Task: estimate the HSE06 result for LiZnPO4 in Cc.
Answer: formation energy -2.27 eV per atom

Q: What does LDA give for tetragonal gadolinium rhodium silicide (GdRh₂Si₂) in I4/mmm?
A: The formation energy is -1.18 eV per atom.

Q: What does B3LYP give for C15 ZrZn2 in Fd-3m?
A: The formation energy is -0.27 eV per atom.
Experiment gives it a formation enthalpy of -148 kJ/mol (298 K).

Task: estimate the PBE+D3 result for orthorhombic cesium mercury tin sulfide (Cs₂HgSn₃S₈) in P2₁2₁2₁.
Answer: formation energy -0.64 eV per atom

Task: estimate the PET-MAD (a learned potential that was trained on r²SCAN), at its own relaxed structure and not DFT's result for MoSi2-type Hf₂Cu in I4/mmm.
Answer: formation energy -0.15 eV per atom

Q: What does r2SCAN give for osbornite (TiN)?
A: The formation energy is -1.92 eV per atom.
As measured, TiN (Fm-3m) has a formation enthalpy of -338.1 kJ/mol (298 K).

Q: What does RPBE give for monoclinic potassium tin sulfide (K₂Sn₂S₅) in C2/c?
A: The formation energy is -0.72 eV per atom.

Q: What does PBEsol give for defect chalcopyrite CdIn₂Te₄ in I4̄?
A: The formation energy is -0.32 eV per atom.